Simulation summary

According to r2SCAN meta-GGA, TiNbMn2Ge2 [P-62m] has a largest local moment of 3.35 Bohr magnetons, a μ_0M_s of 0.71 T, an unsigned degree of spin polarisation at EF of 30 % and an energy of the lowest non-ferromagnetic order relative to the ferromagnetic state of 15 meV per magnetic atom.
According to r2SCAN+rVV10, CO5Zn3 [C2, #5] has a calculated energy gap of 2.71 eV.
According to r2SCAN meta-GGA, N3ScSrZr [I4mm, #107] has a ρ of 4.77 g/cc and an E_coh of 6.02 eV per atom.
According to r2SCAN+rVV10, Hf3P4 [Pnma, #62] has a ρ of 8.77 g/cc, a decomposition energy (negative if stable) of 215 meV atom⁻¹, an E_coh of 5.96 eV per atom and a total DOS at the Fermi energy of 0.44 per eV per atom.
At the r2SCAN meta-GGA level, Ba3BiO4Sn [C2/m, #12] shows a heat of formation of -2.13 eV per atom.
At the r2SCAN+rVV10 level, Cu2F6Sr [P2_1/c, #14] shows a largest local moment of 0.76 Bohr magnetons, a μ_0M_s of 0.10 T and an energy of the lowest non-ferromagnetic order relative to the ferromagnetic state of -17 meV per magnetic atom.
According to r2SCAN+rVV10, CuPt3CrS5 [C2/m] has an atomic volume of 18.1 Å3/atom.
According to r2SCAN meta-GGA, Sc4Si [C2/c, #15] has a ρ of 3.11 g/cc, a decomposition energy (negative if stable) of 50 meV atom⁻¹, an E_coh of 4.54 eV per atom and a total DOS at the Fermi energy of 0.79 per eV per atom.
At the r2SCAN meta-GGA level, Al5Fe2Ge3 [R-3m, #166] shows a ρ of 4.53 g/cc, a decomposition energy (negative if stable) of 144 meV atom⁻¹, an E_coh of 3.91 eV per atom and a total DOS at the Fermi energy of 0.27 per eV per atom.
At the r2SCAN+rVV10 level, P5Ti2V3 [P-6m2, #187] shows an atomic volume of 14.7 Å3/atom.
According to r2SCAN meta-GGA, Cu2Ga5NO2 [Cc, #9] has a ρ of 6.28 g/cc, a decomposition energy (negative if stable) of 59 meV atom⁻¹ and an E_coh of 4.07 eV per atom.
According to r2SCAN+rVV10, ZrMo2O6 [P21/c] has a heat of formation of -2.68 eV per atom.
According to r2SCAN meta-GGA, As3Hf2Si [P-4m2, #115] has an atomic volume of 18.1 Å3/atom.
At the HSE06 hybrid DFT level, GePtZr [F-43m, #216] shows a calculated direct band gap of 2.47 eV and a calculated Eg^SOC of 1.43 eV.
At the r2SCAN meta-GGA level, MoO6SiSr [P2, #3] shows a net magnetization of 0.00 Bohr magnetons per atom.
According to r2SCAN meta-GGA, FeGa4 [I-43d, #220] has an atomic volume of 17.9 Å3/atom.
At the r2SCAN meta-GGA level, the BNiPd5(001) surface [Cm, #8] shows a surface energy σ of 1.43 J m⁻².
According to r2SCAN meta-GGA, Mg2O4Pb [Imma, #74] has a heat of formation of -2.10 eV per atom.
At the HSE06 hybrid DFT level, BrNiO7Pb2Si2 [P4bm, #100] shows an atomic volume of 14.6 Å3/atom.
At the r2SCAN+rVV10 level, Al3NTe3 [Imm2, #44] shows an atomic volume of 25.1 Å3/atom.
According to r2SCAN+U, F6NiPd2 [P2_1/c, #14] has a calculated direct band gap of 0.68 eV.
At the r2SCAN meta-GGA level, Bi5La3Ti [P6_3/mcm, #193] shows an atomic volume of 30.1 Å3/atom. In the lab, it shows a volume of 29.26 Å³/atom (293 K, diffraction).
At the r2SCAN+rVV10 level, CoGeMoSe6 [P1, #1] shows an atomic volume of 23.0 Å3/atom.
According to r2SCAN+U, Ba2NiO5Pd [P2_1/c, #14] has a calculated direct band gap of 1.26 eV.
At the r2SCAN meta-GGA level, CGeSn [P-3m1, #164] shows a ρ of 5.02 g/cc, a decomposition energy (negative if stable) of 185 meV atom⁻¹, an E_coh of 4.73 eV per atom and a total DOS at the Fermi energy of 0.18 per eV per atom.
According to PBEsol+DMFT at 600 K with a fixed double counting, paramagnetic, V3Mn4Ga [P4/mmm] (double counting: fixed, kelvin: 600) has a PM-state E_gap (DMFT) of 0.0 eV, a correlation-induced mass enhancement calculated with DMFT of 1.80, a Sommerfeld coefficient γ per formula unit from DMFT of 40.8 mJ/(mol K²), a maximum persistent local magnetic moment along one axis in the paramagnetic state (DMFT) of 0.80 Bohr magnetons and a largest equal-time local moment along one axis in DMFT of 2.20 Bohr magnetons.
At the PBEsol+DMFT at 600 K, paramagnetic level, Fe3O4 [Imma, #74] (double counting: following, bands: pbesol, kelvin: 600) (remark: probably too wide) shows a PM-phase electronic gap within DMFT of 3.3 eV.
According to r2SCAN meta-GGA, Ta4Mn7Si [P-3m1] has a heat of formation of -0.21 eV per atom.
According to r2SCAN meta-GGA, BCoGa [P2/c, #13] (remark: the magnetic order is undecided) has a net magnetization of 0.00 Bohr magnetons per atom.
According to r2SCAN meta-GGA, SrCaGe [Pnma] has a heat of formation of -0.73 eV per atom.
According to HSE06 hybrid DFT, As2Be2Mn2Te10Zn9 [P4_2/nmc, #137] has a calculated energy gap of 1.60 eV.
According to r2SCAN meta-GGA, B12Ni [R-3m, #166] has a calculated direct band gap of 0.75 eV.